First-principles data

- orthorhombic Mo3C [Cmcm], under 6 GPa: PBE density of states within about 0.2 eV of the Fermi level 0.646 states/eV per atom
- cubic NiRuMo6 [Pm-3]: SCAN density of states within about 0.2 eV of the Fermi level 1.134 states/eV per atom
- hexagonal PtSrSb [P-6m2], (0001) in-plane biaxial strain of +1.5%: PBEsol density of states within about 0.2 eV of the Fermi level 0.467 states/eV per atom, mean Fermi velocity 6.070 10⁵ m/s, mean in-plane stress, positive in tension 2.572 GPa
- tetragonal NiPdGeSi [P4mm], (100) in-plane biaxial strain of +1.6%: PBE density of states within about 0.2 eV of the Fermi level 0.302 states/eV per atom, energy relative to the unstrained cell 1.643 meV/atom, mean in-plane stress, positive in tension 1.131 GPa
- rhombohedral PbBaH6 [R-3m]: PBEsol (remark: doubtful) density of states within about 0.2 eV of the Fermi level 0.034 states/eV per atom
- hexagonal ReMoTe4 [P-6m2]: PBE density of states within about 0.2 eV of the Fermi level 0.561 states/eV per atom, spin polarisation near the Fermi level 23.48 %, largest spin moment on one atom 0.447 μB
- cubic perovskite TiLaO3: r2SCAN density of states within about 0.2 eV of the Fermi level 0.398 states/eV per atom
- hexagonal Ti2SiGe [P-6m2]: LDA (remark: doubtful) density of states within about 0.2 eV of the Fermi level 0.487 states/eV per atom
- tetragonal RuHfSr2O6 [I4/m]: LDA density of states within about 0.2 eV of the Fermi level 0.347 states/eV per atom, spin polarisation near the Fermi level -54.39 %, largest spin moment on one atom 1.131 μB
- Al [Im-3m]: LDA density of states within about 0.2 eV of the Fermi level 0.418 states/eV per atom, mean Fermi velocity 16.18 10⁵ m/s
- tetragonal AlPrGe [I41md]: PBE density of states within about 0.2 eV of the Fermi level 4.082 states/eV per atom, spin polarisation near the Fermi level 91.63 %, largest spin moment on one atom 2.041 μB [lab value: ordered moment = 2.29 μB (for Pr, at 1.6 K, by neutron diffraction, on a powder)]
- trigonal Ti3Hf3C4 [P3m1], under 12 GPa: WC density of states within about 0.2 eV of the Fermi level 0.406 states/eV per atom
- hexagonal Ga2NP [P-6m2], in the Al2NP lattice: r2SCAN+rVV10 (remark: doubtful) density of states within about 0.2 eV of the Fermi level 0.030 states/eV per atom
- orthorhombic NiPtGeSi [Pmc21], under uniaxial strain of +1% in the [001] direction: PBEsol density of states within about 0.2 eV of the Fermi level 0.240 states/eV per atom, energy relative to the unstrained cell 0.676 meV/atom, uniaxial stress, positive in tension 1.736 GPa
- GeSiCSn [Pmm2]: PBE+SOC density of states within about 0.2 eV of the Fermi level 0.263 states/eV per atom, mean Fermi velocity 8.329 10⁵ m/s
- orthorhombic NbZrHfN3 [Imm2]: PBEsol density of states within about 0.2 eV of the Fermi level 0.318 states/eV per atom
- rhombohedral Ta2VTi2C5 [R-3m], (0001) in-plane biaxial strain of +1.5%: PBEsol (remark: doubtful: the k-mesh, or the interpolation on it, may be too coarse) density of states within about 0.2 eV of the Fermi level 0.365 states/eV per atom
- orthorhombic TlAuH4 [Cmmm]: rev-vdW-DF2 density of states within about 0.2 eV of the Fermi level 0.083 states/eV per atom
- monoclinic Sn3Te2 [P21/m]: r2SCAN density of states within about 0.2 eV of the Fermi level 0.297 states/eV per atom
- tetragonal IrRe3 [I4/mmm], (001) in-plane biaxial strain of -1%: PBEsol density of states within about 0.2 eV of the Fermi level 0.723 states/eV per atom, mean Fermi velocity 5.816 10⁵ m/s, energy relative to the unstrained cell 6.432 meV/atom, mean in-plane stress, positive in tension -7.362 GPa
- ReSeS, 2D sheet, in the TaSeS lattice: PBE density of states within about 0.2 eV of the Fermi level 0.692 states/eV per atom
- monoclinic IrTi3Si4 [Pm]: PBE density of states within about 0.2 eV of the Fermi level 0.546 states/eV per atom
- NiAl [R-3m]: r2SCAN density of states within about 0.2 eV of the Fermi level 0.376 states/eV per atom, mean Fermi velocity 6.625 10⁵ m/s
- monoclinic Sn4Ni3 [C2/m], under uniaxial strain of +1% in the [010] direction: r2SCAN+SOC density of states within about 0.2 eV of the Fermi level 0.395 states/eV per atom, energy relative to the unstrained cell 0.659 meV/atom, uniaxial stress, positive in tension 1.198 GPa